Calculated properties

DFT-LDA run on K2ClBr (R-3m, no. 166), +2.25% biaxial strain in the (0001) plane (remark: without LO-TO splitting) finished: highest zone-center phonon = 153 cm⁻¹
PBE+D3(BJ) run on rutile-type CaBr2 (remark: without LO-TO splitting) finished: highest zone-center phonon = 206 cm⁻¹
MACE-MPA-0 (machine-learned potential) run on Pb3HfNb2O9 (Cmmm) (remark: without LO-TO splitting) finished: highest zone-center phonon = 635 cm⁻¹
Stillinger-Weber (force field) run on Zn2STe (R3m, no. 160), +1.5% uniaxial strain along [0001] (remark: without LO-TO splitting) finished: highest zone-center phonon = 417 cm⁻¹
DFT-LDA run on AlCuO2 (P4/mmm, no. 123) (remark: without LO-TO splitting) finished: highest zone-center phonon = 850 cm⁻¹; vs experimental value: AlCuO2 (delafossite, R-3m): highest zone-centre phonon 767 cm⁻¹ (powder, Raman spectroscopy)
PBE+D3(BJ) run on 4H-GaSe (remark: without LO-TO splitting) finished: highest zone-center phonon = 303 cm⁻¹; vs experimental value: GaSe (ε, P-6m2): highest zone-centre phonon 308 cm⁻¹ (298 K, A1' mode, Raman)
PET-OMat-S (machine-learned potential) run on SnSi4C5 (R3m, no. 160) (remark: without LO-TO splitting) finished: highest zone-center phonon = 909 cm⁻¹
r²SCAN+D3(BJ) run on B2 CsBr (remark: without LO-TO splitting) finished: highest zone-center phonon = 78 cm⁻¹; vs experimental value: highest zone-centre phonon 76.39 cm⁻¹ (measured phonon dispersion)
SevenNet-l3i5 (machine-learned potential) run on Zn3CaO4 (Amm2, no. 38) (remark: without LO-TO splitting) finished: highest zone-center phonon = 557 cm⁻¹
PET-OMat-S (machine-learned potential) run on Cu4AgCo (Cm, no. 8) (remark: without LO-TO splitting) finished: highest zone-center phonon = 238 cm⁻¹
DFT-LDA run on SnSi5 (P3m1), -2.4% biaxial strain in the (0001) plane (remark: without LO-TO splitting) finished: highest zone-center phonon = 500 cm⁻¹
EAM (force field) run on Ni3Pd2Co3 (Pm, no. 6) (remark: without LO-TO splitting) finished: highest zone-center phonon = 288 cm⁻¹
PET-OMat-S (machine-learned potential) run on In2Te3, freestanding sheet (remark: without LO-TO splitting) finished: highest zone-center phonon = 150 cm⁻¹
SevenNet-l3i5+D3(BJ) (machine-learned potential) run on LiAgSbNbO6 (R3, no. 146) (remark: without LO-TO splitting) finished: highest zone-center phonon = 812 cm⁻¹
PET-OMat-S (machine-learned potential) run on Co2Pt2GeSi3 (Pm, no. 6) (remark: without LO-TO splitting) finished: highest zone-center phonon = 397 cm⁻¹
PET-OMAD-S (machine-learned potential) run on LuAlP2 (P3m1), on the lattice of ScAlP2 (remark: without LO-TO splitting) finished: highest zone-center phonon = 428 cm⁻¹
SevenNet-0 (machine-learned potential) run on Ga3InN4 (Amm2, no. 38) (remark: without LO-TO splitting) finished: highest zone-center phonon = 656 cm⁻¹
GFN1-xTB (tight binding) run on Ga4N3Sb (Amm2) (remark: without LO-TO splitting) finished: highest zone-center phonon = 435 cm⁻¹
DFT (PBE) run on AlGa2Sc3N6 (Cm, no. 8), -0.8% biaxial strain in the (100) plane (remark: without LO-TO splitting) finished: highest zone-center phonon = 733 cm⁻¹
PET-OMAD-S (machine-learned potential) run on InBPSb (Pmm2, no. 25) (remark: without LO-TO splitting) finished: highest zone-center phonon = 771 cm⁻¹
DFT (PBE) run on SnO2 (P4_2/nmc, no. 137), on the lattice of ZrO2 (remark: without LO-TO splitting) finished: highest zone-center phonon = 673 cm⁻¹; vs experimental value: unstrained SnO2 (rutile, P42/mnm): highest zone-centre phonon 782 cm⁻¹ (single crystal, B2g)
DFT (PBEsol) run on CCr2 (P-3m1) (remark: without LO-TO splitting) finished: highest zone-center phonon = 717 cm⁻¹
PET-OMAD-S (machine-learned potential) run on LaLi (Pm-3m) (remark: without LO-TO splitting) finished: highest zone-center phonon = 293 cm⁻¹
MACE-MPA-0 (machine-learned potential) run on SiGe (P2_1/m, no. 11) (remark: without LO-TO splitting) finished: highest zone-center phonon = 411 cm⁻¹; vs experimental value: Si0.5Ge0.5 (diamond-type random alloy, Fd-3m): highest zone-centre phonon 490 cm⁻¹ (film, 300 K, Raman scattering)